formula  symmetry  case  functional  remark  result  expt.
ilmenite-type CoTiO3(0001) slab  -  13.8 Å thick film  DFT (PBEsol)  -  magnetic moment 0.60 Bohr magnetons per atom  -
Y2Ge5  Pmmn  -  DFT (r2SCAN)  -  density of electronic states g(E) within roughly 0.4 eV on either side of the Fermi level 0.363 states/eV per atom  -
Hf4S5SeTe2  Pm, #6  two-dimensional (2D) nanosheet, 1L nanosheet  rev-vdW-DF2  -  density of electronic states g(E) within roughly 0.2 eV on either side of the Fermi level 0.183 states/eV per atom  -
SnGe7Se7Te  Pmm2, #25  -  revM06  doubtful  theoretical widest band gap in the vicinity of the Fermi level 1.322 eV; theoretical HOMO-LUMO gap 1.322 eV  -
CaZnPH(11-20) slab  P63mc, #186  4.0 Å thick film  BLYP  -  electron affinity χ 1.95 eV  -
Hf4O(110) slab  Fdd2, #43  14.9 Å thick film  HISS  -  electron work function 3.50 eV  -
Ca3W2N6  I4/mmm  -  DFT-LDA  -  density of electronic states g(E) within roughly 0.4 eV on either side of the Fermi level 0.099 states/eV per atom  -
BaMgAu2Al2  P-3m1  -  DFT (r2SCAN)  -  a-axis lattice constant 4.503 Å; lattice constant c 7.918 Å; mass per unit volume 7.279 g/cm^3; average nearest-neighbor distance ⟨dNN⟩ 2.831 Å; minimum atomic pair distance r_min 2.600 Å  -
HfFe4Pt  F-43m  Ti substituting for Hf, 1 in 4  DFT (PBEsol)  doubtful  density of electronic states g(E) within roughly 0.4 eV on either side of the Fermi level 1.006 states/eV per atom; spin polarization near EF -20.10 %; M_tot per cell 30.37 μ_B; maximum local spin moment 1.969 μ_B  -
Ga2NP  -  thin film exposing the (110) face, ~9 Å thick, indexed on the ordered crystal's axes  r²SCAN-L  -  valence band maximum below the vacuum level 5.42 eV  -
ordered Hf0.4Zr0.6Se2  C2/m, #12  two-dimensional (2D) nanosheet, 1L nanosheet  HSE06+D3  -  average nearest-neighbor distance ⟨dNN⟩ 2.672 Å; distance between the outermost atomic planes 3.151 Å; a-axis lattice constant 3.766 Å; b lattice parameter 32.61 Å  -
triclinic IrTe2  P-1, #2  -  DFT (PBEsol)  -  cell volume per atom 23.8 Å3/atom  IrTe2 (C2): volume 23.77 Å³/atom (100 K, diffraction)
Y2AgSe  Cmcm  (001) surface, 6.2 Å film  DFT-LDA  doubtful  electron work function 2.85 eV  -
CuAl7  P1  neutral Al vacancy (next to 8 Al and 4 Cu), 32-atom cell, Al-rich  DFT-LDA  doubtful: it includes the strain energy of another functional's geometry  E_f 0.65 eV  -
CaInBr3  -  (010) film, about 14 Å thick  DFT-LDA  -  electron affinity χ 3.23 eV  -
RhMn3Se8  P-3m1, #164  -  PBEsol+DMFT  -  maximum dynamically screened moment of a d shell in the paramagnetic state 3.107 μ_B; maximum instantaneous local moment of a d shell 3.351 μ_B  -